Computed values

PET-OMat-S (machine-learned potential) predicts that Hf3ZrC2N2 (C2/m, #12) (biaxial ε∥ = +2.4%, (001) plane) has an atomic volume of 12.7 Å3/atom.
PBEsol predicts that a 2D sheet of ZrMoS4 has an a-axis lattice constant of 3.300 Å, a cell parameter along the b axis of 5.841 Å, a mean nearest-neighbor separation of 2.437 Å, an out-of-plane distance between the outermost atoms of 3.185 Å, a shortest Zr–X distance (X in the first shell) of 2.513 Å and a longest Zr bond length in the first coordination shell of 2.594 Å.
HSEsol gives Cs4PbCl6 (R-3c) (-2.4% biaxial strain in the (11-20) plane) a calculated minimum direct band gap of 5.122 eV. Measurements on unstrained Cs4PbCl6 (R-3c) find an optical gap of 4.17 eV (polycrystal, optical absorption).
HSEsol predicts that Cd6S4SeTe (P3m1, #156) has a calculated VBM–CBM gap of 0.52 eV.
PBE+U predicts that Bi2CrNiO6 (C2/c, #15) has an atomic volume of 12.3 Å3/atom.
PET-OMAD-S (machine-learned potential) gives Au2AgSn (P-6m2) (-1% biaxial strain in the (0001) plane) an atomic volume of 20.9 Å3/atom.
PBEsol predicts that Ca2NH (P-3m1, #164) (uniaxial strain ∥ [0001]: -2%) has an a-axis lattice constant of 3.467 Å, a c-axis length of 5.955 Å, a mass density of 2.550 g/cm³, a mean nearest-neighbor separation of 2.434 Å, a shortest Ca–X distance (X in the first shell) of 2.367 Å and a longest Ca bond length in the first coordination shell of 2.635 Å.
revPBE predicts that Sn2Ge2SeTe3 (Cm, #8) (uniaxial strain ∥ [001]: -1%) has a hole effective mass mh* harmonically averaged over directions of 0.390 mₑ.
SevenNet-l3i5 (machine-learned potential) predicts that Ti2TaNi2PdGe3 (Amm2, #38) (biaxial ε∥ = +0.75%, (001) plane) has an atomic volume of 14.8 Å3/atom.
PET-OMAD-S (machine-learned potential) predicts that Ca2CdCuS4 (P4/mmm) has a ΔEf of -1.14 eV atom⁻¹.
PBE predicts that MoSnS4 (Cmmm) has an atomic volume of 22.0 Å3/atom.
PET-OMAD-S (machine-learned potential) gives Ga7P2As5 (R3m, #160) a ΔEf of -0.33 eV atom⁻¹.
PBE gives Pb2HfTiO6 (Pmm2, #25) (remark: without LO-TO splitting) a top zone-centre optical mode of 702 cm-1.
LDA predicts that WTe2 (R3m) has an atomic volume of 24.5 Å3/atom.
PBE predicts that MgNiCr4O8 (F-43m, #216) (under biaxial strain of +3.6% in the (111) plane, other dimensions fixed) (remark: doubtful) has a density of states within about 0.4 eV of the Fermi energy of 0.536 states/eV per atom and a spin polarisation near the Fermi level of 11.90 %.
HSEsol predicts that VCr2AlO6 (R3, #146) (remark: not the ground state) has a largest on-site spin moment of 2.498 μ_B.